Compound; Symmetry; Case; experiment; Theory; Volume [Å³/atom]
SrBaRu2O6; Fm-3m; at 8 GPa; -; MACE-MPA-0 (machine-learned potential); 12.5
wurtzite InSb; P63mc; +1.6% uniaxial strain along [1-100]; unstrained InSb (F-43m): volume 33.85 Å³/atom (diffraction); DFT (PBE); 36.8
hexagonal Ga2AlAs3 (gallium aluminum arsenide); P63mc; -; -; MACE-MPA-0 (machine-learned potential); 23.6
trigonal TiMoSeS; P3m1; uniaxial [11-20] strain of +1.5%; -; PET-OMAD-S (machine-learned potential); 15.1
orthorhombic ordered Sn0.3Ge0.3Si0.4; Imm2; -; -; PET-OMAD-S (machine-learned potential); 24.8
tetragonal LaOCl; -; under biaxial strain of +4.5% in the (100) plane; unstrained LaOCl (P4/nmm): volume 19.47 Å³/atom (293 K, diffraction); LAK; 21.3
rhombohedral HgGeO3; R32; P = 12 GPa; -; PET-OMat-S (machine-learned potential); 11.4
orthorhombic Pd-Fe-Sn compound Pd3FeSn2; Pnma; -; -; DFT (PBE); 17.1